First-principles data

Compound, Symmetry, System, Theory, Remark, Result, experiment
TaMo5, No. 2, -, PBEsol, -, DOS near EF (about ±0.4 eV) 0.531 states/eV per atom; maximum zone-centre phonon frequency ω_max of the modelled cell 261.8 cm^-1, -
CdSnZn2Te4, No. 12, -, PBEsol, without LO-TO splitting, highest Γ-point phonon frequency 145 cm^-1, -
BaMgZrSe4, P4/nbm, +1.6% biaxial strain in the (001) plane, DSH, -, theoretical lowest direct bandgap 4.225 eV, -
Ga2SiTe, No. 122, -, PET-OMAD-S+D3(BJ) (machine-learned potential), -, volume per atom 24.6 Å^3/atom, -
rock-salt zirconium nitride, -, -3% (111) biaxial strain, PET-OMat-S (machine-learned potential), -, volume per atom 11.7 Å^3/atom, unstrained ZrN (Fm-3m): volume 11.99 Å³/atom (diffraction)
Sn4Se5S3, Cm, -, WC, doubtful: it includes the strain energy of another functional's geometry, formation energy referenced to the Fd-3m phases of SnS2 and SnSe2 3.412 meV/atom, -
Sc2SnP, No. 63, -, PBEsol, -, B0 86 GPa, -
Ba4Zn4SiGePb2, No. 44, -, r²SCAN+rVV10, -, theoretical energy gap 0.00 eV, -
TiGeO4, No. 12, -, DD-r²SCANH, -, theoretical energy gap 5.23 eV, -
Ag2CdSiSSe3, No. 8, -, r²SCAN+SOC, -, theoretical lowest direct bandgap 0.993 eV, -
Cd6ZnSe7, R3m, on the lattice of Cd6ZnS7, r2SCAN, -, theoretical lowest direct bandgap 1.329 eV, -
Al5N2As2Sb, No. 160, -, PET-OMAD-S (machine-learned potential), without LO-TO splitting, highest Γ-point phonon frequency 687 cm^-1, -
IrPt2Cu, No. 47, -, SevenNet-0 (machine-learned potential), doubtful: it relaxed to a cell whose proportions differ from the given one's by over 8%, B0 238 GPa, -
CsRbHfBr6, No. 82, -, r2SCAN, -, birefringence (ne − no) 0.000, -
Mg2Cd4S3Se3, No. 156, -, HSE06, -, theoretical lowest direct bandgap 2.076 eV, -
CsGeAs, No. 156, -, PBEsol+D3, -, volume per atom 29.5 Å^3/atom, -
ZrTiPt2Si2, P-4m2, -3% biaxial strain in the (001) plane, sX-LDA, -, theoretical energy gap 1.09 eV, -
KRb3Br2Cl2F4, No. 38, -, PBEsol, -, static dielectric constant ε0 8.8, -
Ta3W2N5, No. 187, -, HSE06, doubtful: it includes the strain energy of another functional's geometry, E_form -0.75 eV atom⁻¹, -
GaB4P4Sb, No. 44, -, r2SCAN, -, DOS near EF (about ±0.2 eV) 0.023 states/eV per atom; modulus of rigidity (Hill average) 113.2 GPa; Hill-averaged Young's modulus 264.3 GPa; Poisson's ratio (Voigt–Reuss–Hill average) 0.167; Vickers hardness predicted by an empirical model 17.09 GPa; longitudinal wave velocity of the polycrystalline aggregate 8.277 km s⁻¹, -
TiAg, Pmma, -, PBEsol, -, DOS near EF (about ±0.2 eV) 1.161 states/eV per atom; average Fermi velocity 3.016 10⁵ m/s; spin polarization near the Fermi level -5.66 %; maximum local spin moment 0.260 Bohr magnetons, -
K2AlH5, No. 123, -, DD-RSH-CAM, -, theoretical energy gap 4.94 eV, -
wurtzite zinc oxide, -, +2.4% (10-10) biaxial strain, LDA, without LO-TO splitting, highest Γ-point phonon frequency 546 cm^-1, "ZnO (P63mc): highest zone-centre phonon 552 cm⁻¹ (the silent B1 mode, at 10 K, by inelastic neutron scattering, on a single crystal)"
FeAuF6, No. 148, +0.8% (10-10) biaxial strain, N12-SX, -, theoretical energy gap 2.39 eV, -